Simulation summary

Crystal & Space group & System & expt. & Theory & Remark & Largest local magnetic moment (spin contribution) [μB] \\
\hline
ScBi2FeO6 & R3, rhombohedral & (0001)-plane biaxial strain: +1%, cell clamped out of plane & - & PBE+U & - & 4.237 \\
TlFeGeO4 & P213, cubic & - & - & r2SCAN & - & 4.040 \\
Sr2HfMnO6 & P4/mmm & +1.2% biaxial strain in the (001) plane & - & RPBE & not the ground state & 2.776 \\
β-MnO2 & P42/mnm, tetragonal & under an applied pressure of 5 GPa & MnO2 (rutile, P42/mnm) at ambient pressure: ordered moment = 2.34 μB (for Mn, neutron scattering) & PBE & - & 2.695 \\
cubic perovskite SrVO3 & - & in the ferromagnetic phase & - & LDA (VWN) & doubtful & 0.000 \\
MnGa2O4 & Fd-3m & - & ordered moment = 3.6 μB (spinel, for Mn, Mn2+ on tetrahedral A sites, neutron diffraction) & PBEsol+U & - & 4.659 \\
La2FeAlO6 & P4/mmm, tetragonal & - & - & WC & doubtful & 2.199 \\
MnFe2Ta2O8 & C2/c, monoclinic & - & - & r2SCAN & - & 4.550 \\